Simulation summary

When CrFeGe [P4/nmm] is calculated with r2SCAN, the density ρ is 7.01 g cm⁻³, the E_compound − E_competing phases is -26 meV/atom, the atomization energy per atom is 4.08 eV/atom and the total DOS at the Fermi energy is 0.35 per eV per atom.

We ran r2SCAN on AlGeMn₂Pd₂ [P4/mmm] and found that its formation energy per atom is -0.50 eV/atom.

When As₂GeHgSn [Imma] is calculated with r²SCAN+rVV10, the magnetic moment per atom is 0.00 μB/atom.

When NbTe₄V [P-3m1] is calculated with r2SCAN, the density ρ is 6.47 g cm⁻³, the E_compound − E_competing phases is 65 meV/atom, the atomization energy per atom is 3.84 eV/atom and the total DOS at the Fermi energy is 0.52 per eV per atom.

When the (11-22) surface plane of Fe₈Hf₂TaZr [P3m1] is calculated with r2SCAN, the E_surf is 2.57 J/m^2.

When B1 scandium(III) nitride (no spin) is calculated with r2SCAN, the V/N is 11.4 Å³ per atom. Experiment gives ScN (Fm-3m) a volume of 10.94 Å³/atom (diffraction).

We ran r²SCAN+U+rVV10 on CuFeIn₂O₅ [P-6m2] and found that its magnetic moment per atom is 0.00 μB/atom.

We ran r²SCAN+U+rVV10 on Ta2VO7 [P21/c] and found that its formation energy per atom is -2.94 eV/atom.

We ran r2SCAN on the (01-12) surface plane of BaGe₄Sr [P-3m1] and found that its E_surf is 0.56 J/m^2.

When Ge₃Ir₄ [P2₁/m] (no spin) is calculated with r2SCAN, the density ρ is 15.05 g cm⁻³, the atomization energy per atom is 5.92 eV/atom and the total DOS at the Fermi energy is 0.585 per eV per atom.

We ran HSE06 on HgK₂Te₂ [I-42d] and found that its calculated smallest valence-to-conduction band separation at the same k-point is 1.54 eV and its calculated band gap in the presence of spin-orbit coupling is 1.26 eV.

We ran r2SCAN on Ge₃Ni [P-3m1] and found that its density ρ is 6.65 g cm⁻³, its E_compound − E_competing phases is 57 meV/atom, its atomization energy per atom is 4.15 eV/atom and its total DOS at the Fermi energy is 0.26 per eV per atom.

We ran r2SCAN on Ba₂NO₃Ru [Immm] and found that its maximum local magnetic moment is 0.40 Bohr magnetons, its magnetisation μ0M is 0.00 T, its modulus of the electron spin polarization P(EF) is 0.00 % and its energetic preference for ferromagnetism over the lowest-lying alternative ordering is -12 meV per magnetic atom.

We ran r2SCAN on GeO₆RuTi [Cmm2] and found that its maximum local magnetic moment is 1.03 Bohr magnetons, its magnetisation μ0M is 0.00 T and its modulus of the electron spin polarization P(EF) is 3 %.

We ran r²SCAN+rVV10 on Se₆TaV₂Zr [P2₁] and found that its formation energy per atom is -1.15 eV/atom.

We ran r²SCAN+U on BaCo₂O₃ [Cmc2₁] and found that its bulk modulus K is 95 GPa.